DFT results

According to MACE-MPA-0 (machine-learned potential), BaSrRh4Ge4 (space group C2/m) has a Hill shear modulus of 34.50 GPa, a modulus of elasticity (Hill average) of 86.82 GPa, a Poisson's ratio from the Hill-averaged bulk and shear moduli of 0.258, an isotropic aggregate VP of 3.789 km/s, a transverse acoustic velocity vT in polycrystalline form of 2.163 km/s and a Debye temperature (elastic) of 259.9 K.
At the HSEsol level, a (1 1 0)-oriented surface of B1 Sb1 (space group F-43m) (5.6 Å thin film) (remark: doubtful: the run may have ended in a false, metastable or unconverged electronic or spin state) shows a workfunction of 5.35 eV.
At the PBE level, a (11-20)-oriented surface of Al1 In1 P1 Sb1 (space group P3m1) (4.3 Å thin film) shows a CBM depth below vacuum of 3.73 eV.
According to PBEsol, a neutral Pt-on-Ag antisite in PtAg3 (space group Pm-3m) (32-atom cell) has a density of states within about 0.4 eV of the Fermi energy of 0.372 states/eV per atom.
At the PBEsol level, a (0 1 0)-oriented surface of Hf1 N2 Ti1 (space group C2/m) (9.3 Å thin film) shows a surface energy γ of 2.90 J/m².
At the r2SCAN level, a (11-20)-oriented surface of Cd1 Hg1 Te2 (space group P3m1) (6.9 Å thin film) shows a CBM depth below vacuum of 3.80 eV.
At the r2SCAN level, V(Nb)^0 in Nb2CAs MAX phase (32-site supercell) shows a density of states within about 0.4 eV of the Fermi energy of 0.280 states/eV per atom.
According to PBEsol, ilmenite AgBiO3 has a ΔHf of -0.60 eV/atom.
At the PBEsol level, a (0001)-oriented surface of ilmenite CdSnO3 (space group R-3) (10.0 Å thin film) shows a surface energy γ of 0.59 J/m².
When Al1 H3 (R-3c) is measured, the optical gap is 3.72 eV (powder, UV-vis diffuse reflectance absorption edge). According to PBE, Al1 H3 (space group R-3c) has a calculated Eg of 2.18 eV.
According to PBEsol, the (010) surface of Si2N2O (space group Cmc21) (5.5 Å film) has a CBM depth below vacuum of 3.76 eV.
At the optB88-vdW level, Al(Sn) in Au1 Sn1 (space group Cmcm) (-1.5% biaxial strain in the (11-20) plane, 1/16 doping) shows a density of states within about 0.4 eV of the Fermi energy of 0.353 states/eV per atom.